Compound & Space group & Case & measured & Theory & Remark & Theoretical lowest direct bandgap [eV] \\
\hline
Sn2CN4 & Aea2 & - & - & DD-RSH-CAM & - & 3.979 \\
orthorhombic Mg$_5$HgO$_6$ & Amm2, No. 38 & - & - & r²SCAN50 & - & 5.729 \\
tetragonal MgTe & P4$_2$/mnm, No. 136 & - & MgTe (F-43m): band gap = 3.5 eV (quoted in the Experimental column of Table 1) & evGW@r²SCAN & - & 4.462 \\
hexagonal GeSe$_2$ & P6$_3$mc, No. 186 & - & GeSe2 (P21/c): band gap = 2.5 eV (crystalline) & HISS & doubtful & 0.862 \\
rhombohedral Mg$_2$Cd$_3$STe$_4$ & R3m, No. 160 & - & - & HSE06 & - & 1.764 \\
tetragonal Au$_2$BrI & P$\bar{4}$2$_1$m, No. 113 & under an applied pressure of 2 GPa & - & LDA (VWN) & - & 1.243 \\
trigonal Al$_2$Se$_3$ & P3m1, No. 156 & - & Al2Se3 (wurtzite, P63mc): band gap = 3.1 eV (298 K) & vdW-DF & - & 1.875 \\
rhombohedral Pb$_2$Cd$_2$SSe$_3$ & R3m, No. 160 & in the unit cell of Sn$_2$Cd$_2$SSe$_3$ & - & HSEsol & - & 1.058 \\